crystal & space group & case & method & remark & result & experiment \\
\hline
tetragonal Pt-Co-Ni compound PtCo$_{2}$Ni & P4/mmm, #123 & - & MACE-MPA-0 (machine-learned potential) & - & C$_{44}$ 139.5 GPa; VRH Poisson's ratio 0.273; aggregate compressional wave velocity V$_{P}$ 5.430 km/s; polycrystalline transverse sound velocity 3.036 km/s; Debye temperature from elastic constants 435.8 K & - \\
MgCdZn2O4 & P3m1 & - & PBE+D4 & doubtful: it includes the strain energy of another functional's geometry & formation energy -1.6 eV/atom & - \\
GeSn2C2 & R3m & - & r2SCAN+rVV10 & - & density of states within about 0.2 eV of the Fermi energy 0.105 states/eV per atom & - \\
rhombohedral LuAlO$_{3}$ (LuAP) & R3c, #161 & (0001)-plane biaxial strain: +1.6% & LAK & - & electron band mass 0.39 m_e & - \\
ZrSnSe$_{4}$ (zirconium tin selenide) & - & 2D slab & r²SCAN & doubtful: it includes the strain energy of another functional's geometry & formation energy -0.9 eV/atom & - \\
monoclinic MgZn$_{2}$O$_{3}$ (magnesium zinc oxide) & Cm, #8 & (001)-plane biaxial strain: +0.8% & PET-OMat-S (machine-learned potential) & - & mean atomic volume 12 Å^3/atom & - \\
monoclinic Al$_{2}$Ge$_{2}$O$_{7}$ & C2/c, #15 & - & GGA-PBE & - & mean atomic volume 12 Å^3/atom & volume 11.39 Å³/atom (diffraction) \\
tetragonal Pt-Ni-Al compound PtNiAl$_{2}$ & P4/mmm, #123 & under +2.25% shear between [010] and [001] & optB88-vdW & - & density of states within about 0.2 eV of the Fermi energy 0.383 states/eV per atom; average electron speed at the Fermi level 7.641 10⁵ m/s; energy relative to the unstrained structure 1.893 meV atom⁻¹; stress in shear 2.023 GPa & - \\